formula	symmetry	case	theory	remark	result	experiment
skutterudite As3Rh	-	-	OFR2	-	isotropic shear modulus 81.7 GPa; isotropic Young's modulus 204 GPa; isotropic Poisson's ratio 0.249; elastic constant C11 255 GPa; elastic constant C12 76.2 GPa; elastic constant C13 76.2 GPa	-
DyVO4	I41/amd	-	RPBE	-	elastic constant C33 277 GPa; elastic constant C44 42.8 GPa; elastic constant C66 19.3 GPa	C66 = 15 GPa (tetragonal I4_1/amd, 298 K, Brillouin scattering)
AgTe2Tl	I-4m2	-	rVV10	-	volume 30.9 Å³ per atom	volume = 29.23 Å³/atom (diffraction)
CoZr2	I4/mcm	-	r2SCAN+D4	-	volume 18.5 Å³ per atom	volume = 18.62 Å³/atom (diffraction)
rock-salt BaO	Fm-3m	-	optB86b-vdW	-	computed least direct gap 1.99 eV	smallest direct gap = 3.98 eV (NaCl type, single crystal, 2 K, direct gap at X point)
C15 Zn2Zr	Fd-3m	-	optB86b-vdW	-	lattice constant a 7.335 Å	a = 7.381 Å (MgCu2 type)
Mn15Si26	I-42d	-	vdW-DF3-opt2	-	lattice constant a 5.472 Å; lattice constant c 64.905 Å	a = 5.531, c = 65.311 Å (tetragonal)
ZB InP	-	-	r2SCAN+D3	of the electrons alone, at long wavelengths	refractive index 3.10; birefringence 0.000	refractive index = 3.4
marcasite-type FeSe2	Pnnm	-	r2SCAN0	-	magnetic moment 0.00 μB per atom	-
fluorite-type F2Pb	-	-	r2SCAN0	-	bulk modulus 79 GPa	bulk modulus = 63 GPa (cubic, 296 K, adiabatic)
paramelaconite (Cu4O3)	-	geometry: r2SCAN	r2SCAN with its own U and V	-	computed band gap 1.70 eV	Cu4O3 (paramelaconite, I41/amd): optical gap = 1.75 eV (298 K, approximate, sputtered film, direct allowed transition assumed, Tauc plot)
vacancy-ordered double perovskite Br6Rb2Te	Fm-3m	-	HSE06	-	volume 36.8 Å³ per atom	-
CdP2Si	I-42d	-	rev-vdW-DF2	-	formation energy -0.21 eV per atom	formation enthalpy = -108.8 kJ/mol
C2CeNi	Amm2	-	AM05	-	magnetic moment 0.00 μB per atom	-
NiTa2O6	P42/mnm	-	r2SCAN0	-	formation energy -2.90 eV per atom	-
cubic Cl2Sr	-	-	r2SCAN+D3	-	formation energy -2.93 eV per atom	formation enthalpy = -828.7 kJ/mol (298 K, experimental value from the JANAF tables)